Simulation summary

PET-MAD-S 1.6+D3(BJ) (machine-learned potential) predicts that hexagonal RbKNaSb (#187) has a B0 of 14 GPa.
r2SCAN predicts that tetragonal Ag4SnSb (#99) has a formation energy from the elements of 0.06 eV/atom.
HSE06 gives PbSnS2 (Amm2) (on the lattice of PbSnSe2) an effective mass of electrons of 0.19 m0.
LDA predicts that Au6InSn (Cmmm) has a density of states within about 0.2 eV of the Fermi energy of 0.330 states/eV per atom.
PBEsol gives Sn2SeTe (P4/mmm) a lowest zone-centre optic mode frequency (negative when imaginary) of -54.58 cm-1.
LDA predicts that Mg4ZnHgAs4 (P3m1) (-1.5% uniaxial strain along [0001]) has a photon energy at which the absorption coefficient reaches 10 μm⁻¹ of 1.372 eV, an optical reflectivity at a wavelength of 589 nm of 44.76 %, a n at 589 nm of 4.564, a k at 589 nm of 1.446, a n at 193 nm of 0.899 and a k at 193 nm of 2.447.
PBEsol gives tetragonal scheelite BiVO4 (+0.8% biaxial strain in the (001) plane) a V/N of 12.7 A^3/atom. Experiment gives unstrained BiVO4 (Pbcn) a volume of 13.51 Å³/atom (diffraction).
mTASK predicts that Rb2Sb2OSe3 (P1) (remark: doubtful) has a hole eff. mass (directional harmonic avg.) of 5.151 m0.